Computed values

DFT (PBE) run on Li2TaNbO6 (space group R-3) finished: hole mass (harmonic mean over directions) = 1.775 m_e
hybrid DFT (HSE06) run on cubic PbHfO3 (space group Pm-3m), optimized from Pm-3m input geometry finished: calculated band gap = 3.54 eV [experiment: PbHfO3 (perovskite, Pbam): band gap 3.4 eV (optical measurement)]
WC run on PdCoOS (space group R3m) finished: mean Fermi velocity = 2.898 10⁵ m/s
SevenNet-l3i5 (machine-learned potential) run on Cd2Os2O7 (space group Fd-3m) finished: volume = 12.5 Å³/atom
PW91 run on W2S3Se, sheet, +2% biaxial strain in its plane finished: calculated smallest direct gap = 1.499 eV
DFT (PBE) run on ZnNiTe2 (space group P-3m1) finished: density of states within about 0.2 eV of the Fermi level = 0.585 states/eV per atom, mean Fermi velocity = 6.045 10⁵ m/s
rVV10 run on ottemannite Sn2S3 (space group Pnma), +3% biaxial strain parallel to (010), zero out-of-plane strain finished: lowest optical phonon at the zone centre (negative if imaginary) = 23.67 cm⁻¹
RPBE run on Cu2CdSiSe4 (space group I-4) finished: hole mass (harmonic mean over directions) = 0.254 m_e
PET-OMat-S (machine-learned potential) run on Co (space group Fd-3m) finished: volume = 11.4 Å³/atom [experiment: Co (Fm-3m): volume 11.13 Å³/atom (diffraction)]
DFT (PBEsol) run on hcp Ni (space group P63/mmc) (remark: doubtful) finished: density of states within about 0.2 eV of the Fermi level = 1.980 states/eV per atom, mean Fermi velocity = 2.152 10⁵ m/s
WC run on BiSi3 (space group Im-3m), (001) biaxial strain, ε = +1% finished: density of states within about 0.2 eV of the Fermi level = 0.551 states/eV per atom, energy relative to the unstrained cell = 2.585 meV/atom, mean in-plane stress, positive in tension = 2.026 GPa
DFT (PBEsol) run on V6GaAl5 (space group C2/m) finished: density = 5.127 g/cm³, mean distance to the nearest neighbour = 2.624 Å, lattice constant a = 7.022 Å, lattice constant b = 8.037 Å, lattice constant c = 6.115 Å, β of the conventional cell = 106.7 °
DFT (PBEsol) run on YBiAl2O6 (space group R32), lattice fixed to that of LaBiAl2O6 finished: calculated band gap = 2.40 eV
DFT (r2SCAN) run on Pt2Mo-type VNi2, uniaxially strained by +1% along [100] finished: longest distance from Ni to its first shell of neighbours = 2.534 Å, mean transverse strain = -0.338 %
MACE-MPA-0 (machine-learned potential) run on Hf2Ta3CrC6 (space group Cm) finished: shear modulus (Hill average) = 191.2 GPa, Young's modulus (Hill average) = 471.6 GPa
DFT (r2SCAN) run on SbBP2 (space group P3m1) (remark: doubtful: it includes the strain energy of another functional's geometry) finished: formation energy = 0.30 eV/atom
DFT (r2SCAN) run on ZrNiCu (space group P-62m), uniaxially strained by +1.5% along [1-100] finished: volume = 14.8 Å³/atom
DFT (PBE) run on beta-Ca3Al2N4, uniaxially strained by +1% along [001] finished: longest distance from Al to its first shell of neighbours = 1.978 Å, mean transverse strain = -0.246 %
DFT (PBE) run on Mg5LaY4 (space group P4/mmm), uniaxially strained by -1.5% along [100] finished: volume = 28.1 Å³/atom
r2SCAN+D4 run on KMgSb (space group P4/nmm), -4.5% biaxial strain parallel to (110), zero out-of-plane strain finished: electron effective mass = 0.29 m_e
DFT (r2SCAN) run on cubic NbN finished: longitudinal speed of sound in a polycrystal = 7.819 km/s, transverse speed of sound in a polycrystal = 4.044 km/s, elastic Debye temperature = 611.2 K [experiment: Debye temperature 363 K (calorimetric, heat capacity); NbN (hexagonal epsilon-NbN, P63/mmc): longitudinal speed of sound 8.77 km/s (ceramic, 300 K, ultrasonic interferometry), transverse speed of sound 4.91 km/s (ceramic, 300 K, ultrasonic interferometry)]
DFT-LDA run on RhIrAl2 (space group P4/mmm) finished: density of states within about 0.2 eV of the Fermi level = 0.267 states/eV per atom, mean Fermi velocity = 4.574 10⁵ m/s
DFT (PBEsol) run on LuSi2NbO8 (space group I-4m2), +1.5% biaxial strain in the (001) plane finished: calculated smallest direct gap = 2.870 eV
DFT (PBEsol) run on RbAlO2 (space group Fd-3m), (111) biaxial strain, ε = +1.6% finished: electron effective mass = 0.38 m_e